Calculated properties

Sc5SeS4 (R-3m)
functional: r2SCAN+rVV10
V/N: 18.0 A^3/atom

yttrium lead antimonide Y4PbSb3 (I4/mmm)
functional: r2SCAN+rVV10
magnetic moment per atom: 0.00 Bohr magnetons per atom

copper beryllium aluminum oxide CuBe4AlO6 (R-3m), (01-12) slab
functional: r2SCAN+U
ionization potential (IP): 5.02 eV

LuCaBaHO3 (Pnma)
functional: r²SCAN
formation enthalpy: -2.79 eV atom⁻¹

Sr2N (R-3m)
functional: r²SCAN
formation enthalpy: -0.68 eV atom⁻¹

actinium aluminum phosphide Ac2AlP3 (Pnma)
functional: HSE
calculated direct gap Eg^dir: 0.43 eV

aluminum oxide Al2O3 (C2/c)
functional: GGA-PBEsol
V/N: 9.4 A^3/atom
measured: Al2O3 (R-3c): volume 8.48 Å³/atom (diffraction)

radium cerium ruthenium oxide Ra2CeRuO6 (Fm-3m)
functional: r²SCAN
maximum on-site magnetic moment: 1.15 μB
magnetic polarization J: 0.00 T
energy of the lowest non-ferromagnetic order relative to the ferromagnetic state: -9 meV per magnetic atom

intermetallic Pd3Pb3Bi4(103) surface (Fmmm)
functional: r2SCAN+rVV10
vacuum work function: 4.03 eV

Nb8Al7MnO31F(010) surface (Pm)
functional: r²SCAN
surface energy per unit area: 1.06 J m⁻²

samarium nickel antimonide Sm3Ni3Sb4 (I-43d)
functional: HSE
remark: 4f levels left out
calculated band gap: 0.00 eV

sodium gallium selenide NaGaSe2 (I4/mcm)
functional: r²SCAN
hydrogenic acceptor ionization energy EA: 75.48 meV
effective Bohr radius of a hydrogenic acceptor: 7.2 Å
shallow-donor binding energy in the hydrogenic effective-mass approximation: 34.42 meV
orbit radius of a donor electron in the hydrogenic model: 15.6 Å
static dielectric constant for point-charge screening: 13.6

thallium magnesium cadmium telluride Tl2Mg11Cd4Te16 (Cm), (043) slab
functional: r²SCAN
surface energy per unit area: 0.29 J m⁻²

intermetallic CoGa4 (R-3m)
functional: r²SCAN
density ρ: 6.78 g/cc
energy above the convex hull of competing phases: 82 meV per atom
atomisation energy per atom: 3.28 eV atom⁻¹
DOS at EF: 0.34 per eV per atom

Sc6Ge2CSe3 (C2/m)
functional: r²SCAN
shear modulus G: 57 GPa
Young's modulus E: 140 GPa

As2O5 (P4_12_12)
functional: r2SCAN for the defects, against the other code's G0W0 band edges
p-type doping limit above the G0W0 VBM: 2.07 eV
depth of the n-type pinning level below the G₀W₀ quasiparticle CBM: -0.89 eV

TmCu3I3Cl3 (P-31m)
functional: HSE
remark: 4f levels left out
calculated band gap: 2.99 eV

Pd2SeBr2 (I-4m2)
functional: r²SCAN
density ρ: 5.89 g/cc
energy above the convex hull of competing phases: -5 meV per atom
atomisation energy per atom: 3.10 eV atom⁻¹

Sn6Zn5CrMg4As16(100) surface (P-4)
functional: RPBE
remark: relaxed again to a volume 8% larger than its try's
energy of hydrogen adsorption with the revised Perdew–Burke–Ernzerhof (RPBE) functional: -0.71 eV

yttrium hafnium nitride Y8HfN11 (P4mm)
functional: r²SCAN
shear modulus G: 63 GPa
Young's modulus E: 165 GPa

Mn3TiN4 (Pm-3m)
functional: r²SCAN
remark: the magnetic order is undecided
magnetic moment per atom: 0.43 Bohr magnetons per atom

MnTiO4 (Cmmm), neutral O vacancy
functional: r²SCAN
net moment change per monovacancy (ΔM_vac): 2 μB

Si4Te5Se3 (I-4)
functional: r²SCAN
bulk modulus B0: 3 GPa

terbium rhodium oxide TbRhO3 (P2_1/m)
functional: r2SCAN+rVV10
remark: 4f moments left out
magnetic moment per atom: 0.00 Bohr magnetons per atom

Mg8GdSr6BaO16 (Pm)
functional: HSE
calculated band gap: 0.29 eV

ScBaSiO4F (C2/c)
functional: r²SCAN
V/N: 14.1 A^3/atom

potassium titanium telluride KTiTe2 (R-3m)
functional: r2SCAN+rVV10
formation enthalpy: -1.03 eV atom⁻¹

zinc oxide ZnO (Cmmm)
functional: r²SCAN
magnetic moment per atom: 0.00 Bohr magnetons per atom
measured: ZnO (P63mc): saturation moment per atom 0.0045 μB (298 K, defect-induced magnetism, 480 nm thick film, maximum versus thickness; bulk is diamagnetic, SQUID magnetometry)

spinel In2MgSe4
functional: r2SCAN+rVV10
shallow-donor binding energy in the hydrogenic effective-mass approximation: 32.0 meV
orbit radius of a donor electron in the hydrogenic model: 17.9 Å
static dielectric constant for point-charge screening: 12.5

copper manganese selenide CuMnSe2 (I-42d)
functional: r²SCAN
maximum on-site magnetic moment: 4.06 μB
magnetic polarization J: 0.53 T
Fermi-level spin polarization magnitude: 100 %
energy of the lowest non-ferromagnetic order relative to the ferromagnetic state: 81 meV per magnetic atom

Al2MgO4 spinel (Fd-3m)
functional: GW (G0W0@r2SCAN)
calculated band gap: 8.77 eV

B2SO6(213) surface (I4/m)
functional: r2SCAN+rVV10
ionization potential (IP): 8.40 eV